| crystal | symmetry | method | result | experiment |
|---|---|---|---|---|
| K2CuNbS4 | Fddd | r2SCAN+rVV10 | electron effective mass along the a axis 1.4 m_e; electron effective mass along the b axis 1.5 m_e; electron effective mass along [001] 4.1 m_e | - |
| Ba-La-Rh compound BaLaRh₄ | F4̄3m, cubic | r2SCAN meta-GGA | color coordinate L* 79; CIELAB a* (+ red, − green) 5; color parameter b* 7; CIELAB chroma C* 9 | - |
| AcRbSiS₄ | P2₁/m, monoclinic | r2SCAN+rVV10 | energy above the convex hull 0.0 meV atom⁻¹; atomisation energy per atom 4.85 eV atom⁻¹; ρ_calc 4.06 g/cm^3; formation energy with SOC -1.738 eV atom⁻¹ | - |
| Nb-Mo compound NbMo | P4/nmm, tetragonal | r2SCAN meta-GGA | mean Nb Bader volume 15.8 Å3; mean Mo Bader volume 17.6 Å3 | - |
| Sr-Ir-Zn compound Sr₄Ir₂Zn₃ | C2/m, monoclinic | r2SCAN meta-GGA | elastic stiffness C44 14.5 GPa; elastic stiffness C55 21.8 GPa; elastic stiffness C66 25.0 GPa; elastic stiffness C15 -3.3 GPa; elastic stiffness C25 -4.4 GPa; elastic stiffness C35 7.6 GPa | - |
| BaYb(CN2)Cl2 | Cm | r2SCAN shifted to the HSE06 gap+SOC | refractive index along the b axis at 589 nm 1.96; refractive index at 33° from [001] at a wavelength of 589 nm 1.98; refractive index for 589 nm light polarised at an angle of 25° to the a-axis 2.16 | - |
| Na3Cu4S4 | Pbam | r2SCAN meta-GGA | DOS at the Fermi level 0.29 per eV per atom | - |
| SrIr2 | P63/mmc | r2SCAN meta-GGA | bulk elastic modulus 162 GPa | SrIr2 (cubic Laves phase C15 (MgCu2 type), Fd-3m): bulk modulus 148.7 GPa |
| RbLaHgS3 | Cmcm | r2SCAN+rVV10 | electron density-of-states effective mass 0.35 m_e; NC (300 K) 5.3e+18 cm^-3; E_CB2 − E_CB1 0.78 eV; effective hole mass 1.8 m_e; m*_DOS,h 2.7 m_e; valence band effective density of states Nv at room temperature 1.1e+20 cm^-3 | - |
| Y-Cu-Ag compound YCu₈Ag₃ | R3m, rhombohedral | r2SCAN meta-GGA | calculated band gap Eg 0.0 eV | - |
| rubidium sodium copper arsenide RbNa₃Cu₂As₂ | Pm, monoclinic | r2SCAN meta-GGA | mean atomic volume 24 A^3/atom | - |
| Ca-La-Rh compound Ca₂La₂Rh | P4/mmm, tetragonal | r2SCAN meta-GGA | bulk elastic modulus 35 GPa | - |
| lithium lead uranium selenide Li₂PbUSe₄ | P2/m, monoclinic | r2SCAN shifted to the HSE06 gap | refractive index at 589 nm nearly normal to the bc plane 2.68; refractive index at 5° from [001] at a wavelength of 589 nm 3.00; refractive index along the b axis at 589 nm 3.13 | - |
| barium rhodium antimonide BaRh₄Sb₁₂ | Im3̄, cubic | r2SCAN+rVV10 | mean atomic volume 24 A^3/atom | - |
| Nb-Ru-Ga compound NbRu₅Ga₄ | P4/mmm, tetragonal | r2SCAN meta-GGA | elastic stiffness C11 364 GPa; elastic stiffness C12 162 GPa; elastic stiffness C13 160 GPa; elastic stiffness C33 368 GPa; elastic stiffness C44 102 GPa; elastic stiffness C66 119 GPa | - |
| cobalt platinum selenide CoPt₂Se₆ | C2/m, monoclinic | r2SCAN+rVV10 | Co 3d PDOS at EF (states/eV/Co atom) 0.53; Pt 5d PDOS at EF (states/eV/Pt atom) 0.13; Se 4p PDOS at EF (states/eV/Se atom) 0.36 | - |
| AgMnTe2 | P21/m | r2SCAN+rVV10 | average Ag Bader charge 0.11 e; average Mn Bader charge 0.96 e; average Te Bader charge -0.54 e | - |
| Y7Pd2Zn | P4/mbm | r2SCAN meta-GGA | ρ_calc 5.56 g/cm^3 | - |
| Ti-Co compound Ti₆Co₅ | Cmmm, orthorhombic | r2SCAN meta-GGA | formation energy from the elements -0.3 eV atom⁻¹ | - |
| ordered Ba₀.₅Sr₀.₅In₃ | P6̄m2, hexagonal | r2SCAN meta-GGA | imaginary part of the interband dielectric function at 0.5 eV 71; imaginary part of the interband dielectric function at 0.75 eV 45; imaginary part of the interband dielectric function at 1 eV 40; imaginary part of the interband dielectric function at 1.25 eV 28; imaginary part of the interband dielectric function at 1.5 eV 33; imaginary part of the interband dielectric function at 2 eV 15 | - |
| ordered Ba₀.₂₅Ca₀.₇₅Se | P6₃/mmc, hexagonal | HSE06 hybrid DFT | calculated band gap Eg 2.7 eV | - |
| magnesium manganese tantalum nitride Mg₃MnTa₃N₈ | R3̄m, rhombohedral | r2SCAN meta-GGA | Mn–N nearest-neighbor distance 2.03 Å; Ta–N nearest-neighbor distance 2.10 Å; Mg–N nearest-neighbor distance 2.19 Å | - |
| BaGe₂O₂N₂ | Pbcn, orthorhombic | r2SCAN shifted to the HSE06 gap | long-wavelength limit of the optical refractive index n∞ 1.95; high-frequency relative permittivity 3.82; refractive index n (λ = 589 nm) 1.99; long-wavelength Δn 0.029; birefringence at a wavelength of 589 nm 0.031; Abbe value 39 | - |
| palladium vanadium oxide Pd₂V₂O₇ | C2/c, monoclinic | r2SCAN meta-GGA | energy above the convex hull 51 meV atom⁻¹; atomisation energy per atom 5.14 eV atom⁻¹; ρ_calc 4.05 g/cm^3 | - |
| molybdenum sulfide Mo₃S₄ | R3̄, rhombohedral | r2SCAN meta-GGA | DOS at the Fermi level 0.58 per eV per atom | - |
| Y₈Si₃AsTe₃ | R3̄m, rhombohedral | r2SCAN+rVV10 | principal EFG component Vzz at the Te site -3.18 ×10²¹ V/m²; η of the EFG at Te 0.99 | - |
| bismuth ruthenium oxide BiRuO₄ | P2₁/c, monoclinic | r2SCAN meta-GGA | electron effective mass along [001] 0.47 m_e; electron effective mass along the b axis 1.7 m_e; effective electron mass along a* 48 m_e | - |
| TlPdUSe3 | Cmcm | r2SCAN+rVV10 | magnitude of the U spin magnetic moment with spin-orbit coupling 1.50 μ_B | - |
| V-Ir-Pt compound V₃IrPt₂ | Imma, orthorhombic | r2SCAN meta-GGA | mean atomic volume 14 A^3/atom | - |
| La-Au-Sn compound LaAu₉Sn₂ | R3̄m, rhombohedral | r2SCAN meta-GGA | mean La Bader volume 22.2 Å3; mean Au Bader volume 20.2 Å3; mean Sn Bader volume 23.1 Å3 | - |
| sodium scandium molybdenum oxide Na₃Sc₂MoO₆ | C2/m, monoclinic | r2SCAN+U | number of electrons in occupied 3d states per Sc atom 1.2; centre of gravity of the occupied Sc 3d states with respect to the top of the valence band -3.67 eV; number of electrons in occupied 4d states per Mo atom 4.1; centre of gravity of the occupied Mo 4d states with respect to the top of the valence band -2.62 eV; number of electrons in occupied 2p states per O atom 5.1; centre of gravity of the occupied O 2p states with respect to the top of the valence band -3.21 eV | - |
| Ca-Ni-In compound Ca₃Ni₈In₄ | P6₃mc, hexagonal | r2SCAN meta-GGA | color coordinate L* 82; CIELAB a* (+ red, − green) 0.00; color parameter b* 4; CIELAB chroma C* 4 | - |